Computed values

With PBEsol, we obtain for InGa6AlN8 (space group Pm) (-0.5% biaxial strain in the (010) plane) a cell length a of 5.199 Å, a b lattice parameter of 3.221 Å, a c-axis lattice parameter of 11.12 Å, a density ρ of 5.993 g/cm³, a mean nearest-neighbour distance of 1.937 Å and a shortest In–neighbor distance in the first coordination shell of 2.088 Å.

With PET-OMat-S (machine-learned potential), we obtain for Cu3CdO4 (space group P3m1) a lowest Γ-point phonon frequency excluding acoustic modes (imaginary reported as negative) of 24.99 cm-1.

With r²SCAN, we obtain for Zn3CdO4 (space group R3m) a m_e* of 0.13 m_e.

With PBEsol, we obtain for MnS2 (space group Fd-3m) an enthalpy of formation of -0.59 eV atom⁻¹. Experiment gives MnS2 (hauerite, Pa-3) a formation enthalpy of -223.8 kJ/mol, or -0.7732 eV/atom (298 K).

Calculations on wurtzite InN (-0.75% biaxial strain in the (11-20) plane) with PBE (remark: without LO-TO splitting) yield an ω_max(Γ) of 545 cm-1. As measured, InN (F-43m) has a highest zone-centre phonon of 457 cm⁻¹ (film, Raman scattering).

With GFN1-xTB (tight binding), we obtain for 1T-NbSe2 (space group P-3m1) an electronic density of states near the Fermi level (within about 0.2 eV) of 1.209 states/eV per atom and a mean Fermi velocity ⟨v_F⟩ of 2.057 10⁵ m/s.

Calculations on CuPt-ordered In2PAs (-1.5% biaxial strain in the (0001) plane) with PBE yield a lowest Γ-point phonon frequency excluding acoustic modes (imaginary reported as negative) of 46.90 cm-1.

With r2SCAN+rVV10, we obtain for Pb2CdMgO4 (space group I4mm) (-0.8% biaxial strain in the (001) plane) a lattice strain perpendicular to the (001) planes of 0.943 %.

With PBEsol, we obtain for In3PAsSb (space group P3m1) a cell length a of 4.355 Å, a c-axis lattice parameter of 10.71 Å, a density ρ of 5.402 g/cm³ and a mean nearest-neighbour distance of 2.626 Å.

With LDA, we obtain for Ge8SSe7 (space group Cm) a m_e* of 0.23 m_e.

With r²SCAN, we obtain for HfNi3 (space group P63/mmc) an electronic density of states near the Fermi level (within about 0.4 eV) of 0.188 states/eV per atom.

With PW91, we obtain for a 2D slab of Mo4Se7S (-1% biaxial strain in its plane) (remark: doubtful) an electron affinity χ of 3.72 eV.

With PBE, we obtain for Fe2GeSi (space group P21) (at 3 GPa) a maximum first-shell Fe–neighbour separation r_max of 2.831 Å and a ΔV/V of -1.567 %.

With PBEsol, we obtain for face-centered cubic Au an incompressibility of 176 GPa. In experiments on it, the bulk modulus is 166 GPa (298 K).

With PW91, we obtain for NiSc3C4 (space group Immm) an electronic density of states near the Fermi level (within about 0.2 eV) of 0.269 states/eV per atom.

With PBE, we obtain for B1 ScN an atomic volume of 11.4 Å^3/atom. Experimentally, ScN (Fm-3m) has a volume of 11.46 Å³/atom (diffraction).

With PBEsol, we obtain for Ga3NPAs (space group Cm) an electronic density of states near the Fermi level (within about 0.4 eV) of 0.108 states/eV per atom.

With PBEsol, we obtain for Al6P5As (space group C222) an enthalpy of formation of -0.55 eV atom⁻¹.

With PBEsol, we obtain for A15 V3Si (space group Pm-3n) (at 8 GPa) an atomic volume of 12.1 Å^3/atom. As measured, V3Si (Pm-3n) at ambient pressure has a volume of 13.03 Å³/atom (diffraction).

With PET-OMAD-S (machine-learned potential), we obtain for VInMg2O6 (space group Cc) (+1% biaxial strain in the (001) plane) an atomic volume of 12.0 Å^3/atom.

Calculations on HfTi2MoSi4 (space group Pmmm) with optB86b-vdW (remark: doubtful: it includes the strain energy of another functional's geometry) yield an enthalpy of formation of -0.39 eV atom⁻¹.

With PBEsol, we obtain for Ni3Au (space group R-3m) (+1.5% shear strain between [1-100] and [11-20]) a magnetization M of 0.43 μB/atom. When unstrained Ni0.75Au0.25 (alloy, Fm-3m) is measured, the saturation moment per atom is 0.32 μB (quenched solid solution, from saturation magnetisation extrapolated to 0 K).

With LAK, we obtain for Cu5IrNbTi3 (space group Amm2) (at 8 GPa) an electronic density of states near the Fermi level (within about 0.2 eV) of 0.443 states/eV per atom.

With GLLB-SC, we obtain for NbCoPb (space group F-43m) (+4.5% biaxial strain in the (110) plane, other dimensions held) a computed bandgap of 1.13 eV.